{"compound": "Sn2Gd5Ge2", "space_group": "Cmce", "method": "PBE+U", "largest single-site spin moment (m_max) [Bohr magnetons]": 7.050}
{"compound": "Sb2Te3 (antimony telluride)", "system": "2D form, +1.6% uniaxial strain along the shortest lattice vector", "method": "HSE06@PBE", "valence band maximum below the vacuum level [eV]": 5.2}
{"compound": "SnSiC2", "space_group": "P63mc", "method": "DFT (PBEsol)", "cell volume per atom [Å^3/atom]": 13}
{"compound": "β-sodium disulfide", "system": "+1% biaxial strain in (0001), no Poisson relaxation", "method": "DFT (PBEsol)", "frequency of the lowest Γ-point optical mode (negative values denote imaginary frequencies) [1/cm]": 65.47}
{"compound": "NbCu", "space_group": "R-3m", "system": "on the lattice of MoCu", "method": "PBE+SOC", "D(E) averaged from about 0.2 eV below to about 0.2 eV above EF [states/eV per atom]": 0.768, "mean Fermi velocity ⟨vF⟩ [10⁵ m/s]": 5.747}
{"compound": "FeAs2 (iron diarsenide)", "space_group": "Pnnm", "experiment": "volume = 15.24 Å³/atom (diffraction)", "method": "DFT (PBEsol)", "cell volume per atom [Å^3/atom]": 15}
{"compound": "WNb3O8", "space_group": "P2/m", "system": "(001) biaxial strain, ε = -1%", "method": "r2SCAN meta-GGA", "D(E) averaged from about 0.4 eV below to about 0.4 eV above EF [states/eV per atom]": 0.400, "strain energy [meV atom⁻¹]": 2.173, "direction-averaged in-plane stress σip (positive for tension) [GPa]": -2.959}
{"compound": "Ga5PAs4", "space_group": "R3m", "experiment": "GaP0.2As0.8 (alloy, F-43m): band gap = 1.65 eV (300 K, direct, electroreflectance)", "method": "DFT-LDA", "calculated band gap [eV]": 0.5}